r²SCAN+D3(BJ)-ATM predicts that trigonal ordered In0.5Ga0.5P0.25As0.75 (P3m1) (P = 4 GPa) has a calculated direct gap Eg,dir of 0.453 eV.

PET-OMAD-S+D3(BJ) (machine-learned potential) gives tetragonal AlBAs2 (P-4m2) (-1% (001) biaxial strain) a strain energy Es of 1.653 meV atom⁻¹ and an avg. in-plane stress (+ = tension) of -1.518 GPa.

DFT-PBEsol predicts that monoclinic MoMn5 (C2/m) has a minimum optical phonon frequency ω_min at the Γ point (imaginary modes negative) of 140.3 1/cm.

vdW-DF-cx predicts that rhombohedral Co3NiTe8 (R-3) (remark: doubtful: it includes the strain energy of another functional's geometry) has a mixing energy relative to NiTe2 and CoTe2 in the Pa-3 structure of -1.056 meV atom⁻¹.

DFT-PBEsol gives monoclinic ordered Mg0.5Cd0.25Zn0.25Se0.25S0.75 (Cm) a one-third of the trace of the high-frequency dielectric tensor of 5.306 and a mean long-wavelength refractive index of 2.304.

LDA+U gives MgZn3O4 (P3m1) (+2.25% uniaxial strain along [0001]) a calculated direct gap Eg,dir of 1.891 eV. In the lab, Mg0.25Zn0.75O (alloy, wurtzite, P63mc) shows a band gap of 3.8 eV (film, 300 K, optical absorption).

optB88-vdW predicts that La3ZnIn2 (P4/mmm) has a volume of 29.2 Å³ per atom.

DFT-r2SCAN predicts that monoclinic Mg2CdHgZn2Te6 (P2) (-2.4% (001) biaxial strain) has a volume of 28.4 Å³ per atom.

DFT-r2SCAN gives tetragonal BaMgIn3 (I4mm) (remark: doubtful) a ħω_p,c of 2.501 eV.

DFT-HSE06 predicts that cubic La4N3 (Pm-3m) has a formation energy of -1.15 eV atom⁻¹.

DFT-r2SCAN predicts that orthorhombic Y2Au2Zn (Cmmm) has a volume of 22.4 Å³ per atom.

DFT (LDA) predicts that hexagonal TiCu2 (P6/mmm) has an elastic tensor component C13 of 92.18 GPa, an elastic tensor component C33 of 284.8 GPa, an elastic tensor component C44 of 45.15 GPa, a Voigt-Reuss-Hill Poisson ratio ν_VRH of 0.322, a vL (polycrystal) of 5.758 km/s and a polycrystalline transverse sound velocity of 2.949 km/s.

DFT-r2SCAN predicts that tetragonal Mn2FeGa (P4/mmm) (remark: doubtful: it relaxed to a cell whose proportions differ from the given one's by over 8%) has a DOS near EF (about ±0.2 eV) of 0.518 states/eV per atom, an average vF of 3.019 10⁵ m/s, a spin polarization near the Fermi level of -60.95 %, a G_Hill of 74.16 GPa, a Young's modulus (Voigt–Reuss–Hill average) of 186.5 GPa and an elastic tensor component C11 of 187.5 GPa.

DFT-PBEsol predicts that rhombohedral ordered Sr2AsBr0.5I0.5 (R-3m) has a Debye temperature (elastic) of 209.5 K.

BEEF-vdW gives monoclinic BaIn2Te2Se2 (C2) (remark: doubtful) a hole effective mass mh* harmonically averaged over directions of 0.919 mₑ.

DFT (LDA) predicts that MgCo2In (Fm-3m) (remark: without LO-TO splitting) has a highest Γ-point phonon frequency of 314 1/cm.

PET-MAD-S 1.6 (machine-learned potential) predicts that Zr2VN (Immm) has a bulk modulus of 128 GPa.

rSCAN gives orthorhombic Ca3SeC3 (Cmmm) (+1% uniaxial strain parallel to [010]) a calculated band gap of 0.54 eV.

r²SCAN+D3(BJ) gives Cd2Al2Se3Te2 (P-3m1) an electron effective mass of 0.34 mₑ.

r²SCAN+SOC gives monoclinic VMoSi3Ge (Cm) (ε_biax = +4.5% in the (100) plane, all other strains zero) a DOS near EF (about ±0.2 eV) of 0.371 states/eV per atom, a strain energy Es of 67.85 meV atom⁻¹ and an avg. in-plane stress (+ = tension) of 16.12 GPa.

HSEsol gives VAu4 (C2/m) a magnetic moment of 0.00 μB/atom. Experiment gives VAu4 (I4/m) a saturation moment per atom of 0.2 μB (0 K, approximate value, ordered alloy).

DFT-r2SCAN gives GaAl6BN8 (F-43m) (remark: doubtful) a hole effective mass mh* harmonically averaged over directions of 0.670 mₑ.

DFT-r2SCAN gives trigonal Pb2HgSSe2 (P3m1) an electron effective mass of 0.14 mₑ.

PET-MAD-S 1.6 (machine-learned potential) predicts that Al3P2As (I-4m2) (at 1 GPa) has a volume of 21.0 Å³ per atom.